At the PET-MAD-S 1.6 (machine-learned potential) level, VTiN2 [Pmm2] (biaxial ε∥ = -1%, (010) plane) shows a cell volume per atom of 9.0 Å^3/atom.
At the MEAM (force field) level, L10 PdFe shows a cell volume per atom of 13.7 Å^3/atom.
At the GGA-PBEsol level, SnZnCdO4 [Imma] shows a cell volume per atom of 12.8 Å^3/atom.
According to PBE+D3(BJ), TaZrS4 [P-6m2] has a cell volume per atom of 20.1 Å^3/atom.
According to PBE+U, EuGe2Si4C8 [Imm2] has a cell volume per atom of 13.0 Å^3/atom.
At the PBE+D3(BJ) level, WSe3 [P-42_1m] (biaxial ε∥ = -0.8%, (001) plane) shows a cell volume per atom of 33.1 Å^3/atom.
At the rev-vdW-DF2 level, Ge2BiSbTe5 [R3m] (biaxial ε∥ = +0.8%, (0001) plane) shows a cell volume per atom of 31.5 Å^3/atom.
According to LDA, MnKH3 [Pm-3m] has a cell volume per atom of 10.2 Å^3/atom.
At the GGA-PBEsol level, AlScO3 [R3m] shows a cell volume per atom of 10.1 Å^3/atom. In the lab, AlScO3 (Pnma) shows a volume of 9.30 Å³/atom (diffraction).
According to r²SCAN, Ba2TiSnO6 [P4/mmm] (+1.2% uniaxial strain along [001]) has a cell volume per atom of 13.5 Å^3/atom.
At the GGA-PBEsol level, L10 ZnPt (biaxial ε∥ = -1.2%, (001) plane) shows a cell volume per atom of 13.9 Å^3/atom. In the lab, unstrained ZnPt (P4/mmm) shows a volume of 14.40 Å³/atom (diffraction).
At the MACE-MPA-0 (machine-learned potential) level, L12 AuNi3 shows a cell volume per atom of 12.7 Å^3/atom.